First-principles data

r2SCAN run on GaInPAs (P3m1) (remark: doubtful: it includes the strain energy of another functional's geometry) finished: formation energy from the elements = -0.37 eV per atom
rSCAN run on Zn3HgMgS5 (R3m) (remark: doubtful: it includes the strain energy of another functional's geometry) finished: formation energy from the elements = -0.93 eV per atom
MACE-MPA-0 (machine-learned potential) run on RhRuZn2 (Fm-3m) finished: formation energy from the elements = -0.10 eV per atom
MACE-MPA-0+D3(BJ) (machine-learned potential) run on LiTaO3 (P4/mbm) finished: formation energy from the elements = -2.82 eV per atom; vs expt.: LiTaO3 (rhombohedral, R3c): formation enthalpy = -1416 kJ/mol (powder, 298 K, oxide melt solution calorimetry with thermochemical cycle)
LDA run on NiCo2Fe (P4/mmm) (remark: doubtful: it includes the strain energy of another functional's geometry) finished: formation energy from the elements = 0.00 eV per atom
PBE+U run on Al2Sr2EuAs4 (C2/c) finished: formation energy from the elements = -0.97 eV per atom
LAK run on CoTa2 (I4/mcm) (remark: doubtful: it includes the strain energy of another functional's geometry) finished: formation energy from the elements = -0.05 eV per atom
PBE run on Cd6As3Bi (R-3m) (remark: doubtful: it includes the strain energy of another functional's geometry) finished: formation energy from the elements = 0.11 eV per atom
PET-OMAD-S (machine-learned potential) run on AlInScN3 (C2/m) finished: formation energy from the elements = -0.99 eV per atom
PBE run on LaNbInC (P63mc) finished: formation energy from the elements = -0.29 eV per atom
PBE+D3(BJ) run on Zr3VS2Se6 (Pm) finished: formation energy from the elements = -1.20 eV per atom
PBE run on Li2InAl (Fm-3m) finished: formation energy from the elements = -0.18 eV per atom